SnSi3C2Ge2 (Pm, #6) by GGA-PBEsol => average volume per atom 16.5 Å^3/atom
tetragonal HfO2, (001) in-plane biaxial strain of +2%, no out-of-plane cell relaxation by HSE06@PBE => computed band gap Eg 6.25 eV [measured: unstrained HfO2 (amorphous): band gap = 5.7 eV (electron energy loss spectroscopy)]
NiPd (Pm-3m, #221), external pressure of 1.5 GPa by r2SCAN meta-GGA (remark: doubtful) => density of electronic states g(E) within roughly 0.2 eV on either side of the Fermi level 0.889 states/eV per atom
SrAl2HfO6 (R32, #155) by HSE06 hybrid DFT => computed direct band gap 5.277 eV
Ga5AlN6 (P31m, #157), +1% uniaxial strain parallel to [11-20] by DFT-LDA => hole effective mass mh* harmonically averaged over directions 0.491 mₑ
Ru7B3 (P63mc, #186), +2% (10-10) biaxial strain by PET-MAD-S 1.6 (machine-learned potential) => strain-induced change in total energy 10.94 meV/atom, direction-averaged in-plane stress σip (positive for tension) 7.631 GPa
Hf3TiVN5 (Imm2, #44) by PET-MAD-S 1.6 (machine-learned potential) => formation energy per atom -1.77 eV atom⁻¹
Cu3Ti-type Cu3Sn, +1.5% (001) biaxial strain by DFT-LDA => density of electronic states g(E) within roughly 0.2 eV on either side of the Fermi level 0.252 states/eV per atom, strain-induced change in total energy 2.800 meV/atom, direction-averaged in-plane stress σip (positive for tension) 2.238 GPa
NiHfTa2O8 (P2, #3) by MACE-MPA-0 (machine-learned potential) => bulk modulus B0 171 GPa
HfSiCSn (P3m1, #156) by PET-OMat-S (machine-learned potential) => average volume per atom 18.9 Å^3/atom
ordered Ge0.5Si0.5O2 (Cmmm, #65), +3% uniaxial strain parallel to [010] by revPBE (remark: doubtful: it includes the strain energy of another functional's geometry) => strain-induced change in total energy -3.101 meV/atom
CoNi3AgCd3 (P4mm, #99) by PET-OMat-S (machine-learned potential) => lowest zone-centre optic mode frequency (negative when imaginary) 62.13 cm^-1
wurtzite InN by GFN1-xTB (tight binding) => elastic tensor component C44 22.85 GPa, Poisson's ratio from the Hill-averaged bulk and shear moduli 0.335, empirical Vickers hardness estimate 4.313 GPa, longitudinal wave velocity of the polycrystalline aggregate 4.326 km s⁻¹, polycrystalline shear wave velocity 2.156 km s⁻¹, θD^el 277.9 K [measured: nanoindentation hardness = 8.8 GPa (295 K, nanoindentation on the basal faces), Debye temperature = 660 K (calorimetric, fit over narrow temperature range, heat capacity Debye fit); InN (P63mc): C44 = 55 GPa (film, grazing-incidence inelastic x-ray scattering)]
GeSi4C5 (Cm), at 8 GPa by GGA-PBE => hole effective mass mh* harmonically averaged over directions 0.477 mₑ
WMoRu6 (P-6m2), -0.75% uniaxial strain along [1-100] by GGA-PBE => average lateral strain 0.179 %
MgSnO2 (P4mm, #99) by vdW-DF => formation energy per atom -1.91 eV atom⁻¹